epsilon-titanium monoxide by SevenNet-0 (machine-learned potential) -> volume per atom 10.6 Å3/atom; vs experiment: TiO (Fm-3m): volume 9.11 Å³/atom (diffraction)
Cs₂VI₃F (Immm) by HSE06 -> calculated VBM–CBM gap 2.90 eV
SrMgPtGe₂ (I4̄m2) by WC -> D(E) averaged from about 0.2 eV below to about 0.2 eV above EF 0.336 states/eV per atom
aluminum monotelluride (P6₃/mmc) by mTASK -> D(E) averaged from about 0.2 eV below to about 0.2 eV above EF 0.172 states/eV per atom, avg. Fermi velocity vF 6.754 10⁵ m/s
Sn₂Pb₂SSe₃ (R3m) by MACE-MPA-0 (machine-learned potential) -> formation energy per atom -0.49 eV per atom
cubic spinel cadmium indate, +1% uniaxial strain parallel to [001] by PET-OMat-S (machine-learned potential) -> lowest zone-center optical phonon frequency (negative if imaginary) 80.66 1/cm
Zr₂WTi₃ (R3̄m) by PBEsol -> lowest zone-center optical phonon frequency (negative if imaginary) -39.30 1/cm
Ga₂BP₃ (Imm2), fixed Al₂BP₃ cell by ωB97X -> calculated VBM–CBM gap 6.15 eV
zirconium(IV) sulfide (P2₁/m) by r²SCAN -> volume per atom 20.5 Å3/atom
Hf₂TaCN (R3m), fixed Hf₂ZrCN cell by r²SCAN -> phonon-limited basal-plane resistivity at 300 K 43.73 μΩ-cm, phonon-induced electrical resistivity in the c direction at 300 K 26.90 μΩ-cm, electron-phonon coupling constant λ 0.353, electron mean free path λ (300 K) 7.256 nm
Li2SnSSe2 (Imm2) by PET-OMat-S (machine-learned potential) -> volume per atom 24.9 Å3/atom
Ba₂SrS₃ (P3̄m1) by MS2 (remark: doubtful: it includes the strain energy of another functional's geometry) -> formation energy per atom -2.31 eV per atom
InAlSb2 (P-4m2) by r²SCAN -> calculated minimum direct band gap 0.931 eV
Na₃HgF₆ (R3), at p = 12 GPa by HSE12s (remark: doubtful: the average over energy may be far from the value at the Fermi level itself, and can even change the other way) -> D(E) averaged from about 0.2 eV below to about 0.2 eV above EF 0.898 states/eV per atom
AuPt₂Sn (P4/mmm) by PET-OMat-S (machine-learned potential) (remark: without LO-TO splitting) -> highest-frequency Γ mode without LO–TO splitting 146 1/cm
Ca₂MgAl₂Se₆ (P1) by optB86b-vdW -> calculated VBM–CBM gap 1.80 eV
Ni₆Cu₂C (Fm3̄m) by HSE06 -> lowest zone-center optical phonon frequency (negative if imaginary) 127.1 1/cm
Zn₃CdP₈ (P1) by r²SCAN -> conduction-band effective mass 0.53 m_0
LaPdCuZn (R3m), -3.6% equibiaxial strain in (112̄0) by mBEEF -> D(E) averaged from about 0.2 eV below to about 0.2 eV above EF 0.518 states/eV per atom, avg. Fermi velocity vF 5.296 10⁵ m/s
Ga3Al3Sb4As2 (P3m1) by PBEsol (remark: without LO-TO splitting) -> highest-frequency Γ mode without LO–TO splitting 334 1/cm
Li₄AgAu₃Te₄ (C2/m) by PBEsol -> average high-frequency dielectric constant 10.18, direction-averaged n(0) 3.191
alpha-silicon nitride, shear strain of +6.75% between the [0001] and [112̄0] directions by G0W0+BSE -> refractive index at 589 nm including excitonic effects 2.069; vs experiment: unstrained Si3N4 (α, P31c): refractive index 2.1 (single crystal)
Cd₂HgZnTe₃S (Pmm2) by SevenNet-l3i5 (machine-learned potential) -> formation energy per atom -0.40 eV per atom
ZnN₆ (P2₁/c), +1.5% uniaxial strain parallel to [010] by DD-r²SCANH -> calculated minimum direct band gap 7.016 eV
CZTSe (I4̄2m) by PET-OMAD-S (machine-learned potential) (remark: without LO-TO splitting) -> highest-frequency Γ mode without LO–TO splitting 222 1/cm; vs experiment: Cu2ZnSnSe4 (I-4): highest zone-centre phonon 236 cm⁻¹ (powder, Raman)
Y2O2ClBr (P4mm) by PBEsol -> static dielectric constant κ 15.0
NiGe (P4/nmm) by HSE06 -> volume per atom 12.8 Å3/atom; vs experiment: NiGe (Pnma): volume 13.40 Å³/atom (diffraction)
Mg₃Zn₂O₅ (C2/m), +1.5% equibiaxial strain in (010) by PBEsol -> lowest zone-center optical phonon frequency (negative if imaginary) 128.9 1/cm
CuInSiSe₄ (I4̄) by mBJ (remark: doubtful) -> harmonic mean of the directional hole effective masses 0.650 m_0
ZnPb₃Te₄ (P4̄3m) by SevenNet-l3i5+D3(BJ) (machine-learned potential) -> formation energy per atom -0.16 eV per atom
NbTaC (P21/m) by PBEsol -> D(E) averaged from about 0.2 eV below to about 0.2 eV above EF 0.313 states/eV per atom, polycrystalline shear modulus in the Voigt-Reuss-Hill approximation 125.3 GPa, VRH Young's modulus 322.6 GPa, Drude plasma energy ħω_p averaged over directions 3.084 eV, mean ρ0 × λ over crystal directions 25.90 10⁻¹⁶ Ω m², VRH Poisson's ratio 0.287
rock salt indium(III) phosphide by PET-OMat-S (machine-learned potential) (remark: without LO-TO splitting) -> highest-frequency Γ mode without LO–TO splitting 131 1/cm; vs experiment: InP (zinc blende, F-43m): highest zone-centre phonon 302 cm⁻¹ (confocal micro-Raman)